Computed values

HSE06+D3 predicts that tetragonal Ag3InGa2Te6 [I-4] has a computed bandgap energy of 1.3 eV.
HSE06 hybrid DFT gives NaCl (sodium chloride) a computed bandgap energy of 6.7 eV. When NaCl (Fm-3m) is measured, the band gap is 8.97 eV.
G0W0 with spin-orbit coupling predicts that anti-Ruddlesden–Popper Ca4Bi2O has a computed bandgap energy of 1.5 eV.
r2SCAN+rVV10 gives monoclinic BaAg3Sb2 [C2/m] a computed bandgap energy of 0.0 eV.
HSE06 hybrid DFT gives triclinic Ti4SnO10 [P-1] a computed bandgap energy of 3.5 eV.
HSE06 hybrid DFT predicts that tetragonal Zn2SnGeP4 [I-4] has a computed bandgap energy of 1.9 eV.
HSE06 hybrid DFT gives monoclinic CuSi31B16P16 [C2] a computed bandgap energy of 0.1 eV.
r2SCAN meta-GGA predicts that cubic Mn24Al5 [I-43m] has a computed bandgap energy of 0.0 eV.
HSE06 hybrid DFT predicts that orthorhombic Li2SnSeS2 [Cmc21] has a computed bandgap energy of 3.2 eV.
HSE06 hybrid DFT gives cubic CuCd24Be7Se32 [P-43m] a computed bandgap energy of 0.5 eV.
GW (G₀W₀@r2SCAN) gives Ca4Bi6O13 [Amm2] (start: r²SCAN) a computed bandgap energy of 3.4 eV. When Ca4Bi6O13 (Amm2) is measured, the band gap is 2.82 eV (powder, diffuse reflectance).
an optimally tuned hybrid with spin-orbit coupling predicts that tetragonal AgCuGa2Se4 [I-4] has a computed bandgap energy of 1.5 eV.
evGW0 gives orthorhombic Y3GaO6 [Cmc21] a computed bandgap energy of 6.3 eV. In experiments on it, the band gap is 5.49 eV (powder, UV-visible absorption).
DD-RSH-CAM with spin-orbit coupling predicts that Cd(C4H4N2)(SCN)2 [C2/m] has a computed bandgap energy of 4.9 eV.
HSE06 hybrid DFT gives brannerite-type manganese metavanadate [C2/m] a computed bandgap energy of 2.0 eV. As measured, it has a band gap of 1.31 eV (powder, diffuse reflectance).
DD-r2SCANH with spin-orbit coupling gives monoclinic InGaO3 [C2/m] a computed bandgap energy of 4.6 eV. As measured, it has a band gap of 3.3 eV (β-Ga2O3 type, approximate).
HSE06 hybrid DFT gives triclinic PtSi29N40 [P1] a computed bandgap energy of 1.7 eV.
r2SCAN+rVV10 predicts that YLF (YLF) has a computed bandgap energy of 8.9 eV. Measurements on it find a band gap of 10.48 eV.
DD-RSH-CAM with spin-orbit coupling predicts that tetragonal Hg2GeSe4 [I-4] has a computed bandgap energy of 1.3 eV. As measured, Hg2GeSe4 (I-4) has a band gap of 1.17 eV (low-temperature tetragonal).
an optimally tuned hybrid with spin-orbit coupling predicts that triclinic RbCdGeAs2 [P-1] has a computed bandgap energy of 1.4 eV.
DD-r2SCANH with spin-orbit coupling predicts that LiSr2ReN4 [P21/m] has a computed bandgap energy of 3.5 eV.
DFT (PBEsol) predicts that Ti3IrN [Cmcm] has a computed bandgap energy of 0.0 eV.
HSE06 hybrid DFT predicts that CuAu-ordered Ga2AsP [P-4m2] has a computed bandgap energy of 1.9 eV. Experiment gives GaP0.5As0.5 (alloy, F-43m) a band gap of 2.05 eV.
r2SCANh predicts that monoclinic Zn12Mo11SeO48 [C2] has a computed bandgap energy of 3.3 eV.
r2SCAN+rVV10 predicts that rhombohedral GaGe6Te8 [R-3] has a computed bandgap energy of 0.0 eV.
r2SCAN+rVV10 gives orthorhombic GdIrGe [Pnma] a computed bandgap energy of 0.0 eV.
HSE06 hybrid DFT predicts that monoclinic Ba2SrWO6 [C2/m] has a computed bandgap energy of 4.3 eV.
HSE06 hybrid DFT predicts that Cu2SnSeS2 [Cc] has a computed bandgap energy of 0.6 eV.
HSEsol gives monoclinic copper germanium sulfide a computed bandgap energy of 1.4 eV. In experiments on it, the band gap is 1.59 eV (exciton photoluminescence).
HSE06 hybrid DFT predicts that orthorhombic Ca3SiO [Pnma] has a computed bandgap energy of 0.6 eV. Measurements on it find a band gap of 0.87 eV (powder, diffuse reflectance).
HSE06 hybrid DFT predicts that orthorhombic AgCu2PS4 [Pmn21] has a computed bandgap energy of 2.5 eV.
HSE06 hybrid DFT gives ZnCo2S4 [Fd-3m] a computed bandgap energy of 1.7 eV.